Calculated properties

* CaBiO3 (space group P21/c): r²SCAN+D3(BJ) ΔHf -2.06 eV per atom
* KZnP (space group P6_3/mmc, hexagonal): HSE06 ΔHf -0.52 eV per atom
* Lu4SO7 (space group Cm): MACE-MPA-0+D3(BJ) (machine-learned potential) ΔHf -2.94 eV per atom
* CaMgLa4Zn6 (space group I4/mmm, tetragonal): vdW-DF3-opt2 ΔHf -0.29 eV per atom
* In6GaN7 (space group R-3): PBEsol ΔHf 0.15 eV per atom
* V4Au2CN (space group P-3m1, trigonal): r²SCAN-L (remark: doubtful: it includes the strain energy of another functional's geometry) ΔHf -0.55 eV per atom
* HfZrSn2Se8 (space group P-1, triclinic): HSE06+D3(BJ) ΔHf -0.92 eV per atom
* CoNi2Sb (space group P4/mmm): PBEsol ΔHf -0.10 eV per atom
* Sr2AgGe2 (space group C2/m, monoclinic): HSE06 (remark: doubtful: it includes the strain energy of another functional's geometry) ΔHf -0.52 eV per atom
* VSnSSe3 (space group Pm, monoclinic): BEEF-vdW ΔHf -0.47 eV per atom
* TiMn2S6 (space group C2/m, monoclinic), 2D form, 1 layer: r2SCAN (remark: doubtful: it includes the strain energy of another functional's geometry) ΔHf -1.03 eV per atom
* Y2VIr2Rh (space group C2/m): LAK (remark: doubtful: it includes the strain energy of another functional's geometry) ΔHf -0.87 eV per atom
* Ta2S3 (space group P2_1/m, monoclinic): r²SCAN+SOC (remark: doubtful: it includes the strain energy of another functional's geometry) ΔHf -1.17 eV per atom
* Ti3SnC (space group P4/mbm, tetragonal): PET-MAD-S 1.6 (machine-learned potential) (remark: doubtful) ΔHf -0.73 eV per atom
* BaCaZn (space group P4/mmm, tetragonal): r²SCAN+D3(BJ) ΔHf -0.11 eV per atom
* Co5GaB2 (space group Immm, orthorhombic): HSE06 (remark: doubtful: it relaxed to a cell whose proportions differ from the given one's by over 8%) ΔHf -0.16 eV per atom
* BaSrZnBi2 (space group Cmc21): PET-OMat-S+D3(BJ) (machine-learned potential) ΔHf -0.70 eV per atom
* Ag4Au5Cu (space group P2/m): r²SCAN+SOC (remark: doubtful: it includes the strain energy of another functional's geometry) ΔHf -0.06 eV per atom
* Ni2CuAl (space group Pmmm, orthorhombic): optPBE-vdW ΔHf -0.36 eV per atom [experiment: Ni2CuAl (alloy, Pm-3m): formation enthalpy = -155.6 kJ/mol (high-temperature direct reaction calorimetry)]
* SrCa4O5 (space group C2/m): LDA (remark: doubtful: it includes the strain energy of another functional's geometry) ΔHf -3.43 eV per atom
* Ti5VGa6 (space group Immm, orthorhombic): r²SCAN+D3(BJ)-ATM ΔHf -0.51 eV per atom
* Ti3In (space group Pm-3m, cubic): r²SCAN+SOC ΔHf -0.18 eV per atom
* Mg2InRu3Co6C3 (space group C2/m, monoclinic): PBEsol ΔHf -0.04 eV per atom
* BaMgIn3Ga (space group P3m1): PBEsol ΔHf -0.31 eV per atom
* PdPtAg7 (space group P-6, hexagonal): LDA (remark: doubtful: it includes the strain energy of another functional's geometry) ΔHf 0.06 eV per atom
* MgAgGaSe3 (space group Cm, monoclinic): r²SCAN+rVV10 ΔHf -0.80 eV per atom
* Ni4Au2Ag3 (space group C2/m): HSE06 (remark: doubtful: it includes the strain energy of another functional's geometry) ΔHf 0.04 eV per atom
* Sc2PtPdGa4 (space group Amm2, orthorhombic): HSE06 (remark: doubtful: it includes the strain energy of another functional's geometry) ΔHf -0.95 eV per atom
* Co2Ni3Cu2Al7 (space group Amm2, orthorhombic): PBEsol ΔHf -0.54 eV per atom
* rock-salt thorium(IV) carbide (space group Fm-3m, cubic): PET-OMat-S (machine-learned potential) ΔHf -0.34 eV per atom [experiment: formation enthalpy = -125 kJ/mol (NaCl type)]
* germanium oxide (space group Pnma, orthorhombic): r2SCAN (remark: doubtful: it relaxed to a cell whose proportions differ from the given one's by over 8%) ΔHf -1.74 eV per atom [experiment: GeO2 (phase not stated): formation enthalpy = -558 kJ/mol (298 K)]
* BaIr2Sn2 (space group P4/nmm, tetragonal): rev-vdW-DF2 (remark: doubtful: it includes the strain energy of another functional's geometry) ΔHf -0.45 eV per atom